Computed values

| Compound | Space group | Case | Theory | V/N [Å^3/atom] | experiment |
|---|---|---|---|---|---|
| Al₄Ga₃NiCa₂ | P4̄m2 | - | r2SCAN+rVV10 | 18.7 | - |
| Ru₃Cr | Pm3̄m | - | PET-OMat-S (machine-learned potential) | 13.4 | - |
| AgNbO₃ (silver niobium oxide) | C2/m | - | DFT-r2SCAN | 13.3 | AgNbO3 (Pbcm): volume = 12.15 Å³/atom (292 K, diffraction) |
| HfSe3 | Cmcm | -0.5% biaxial strain in the (010) plane | rev-vdW-DF2 | 23.5 | - |
| Ti₂Se | P6₃/mmc | - | mBEEF | 17.3 | Ti2Se (Pnnm): volume = 16.46 Å³/atom (diffraction) |
| NOBrF₄ | I4cm | 1 GPa | rev-vdW-DF2 | 14.4 | - |
| FeSrN₂ | Cmce | under biaxial strain of +1.5% in the (100) plane | PET-MAD-S 1.6 (machine-learned potential) | 14.0 | - |
| PtSnSSe₃ | Pm | - | rVV10 | 23.5 | - |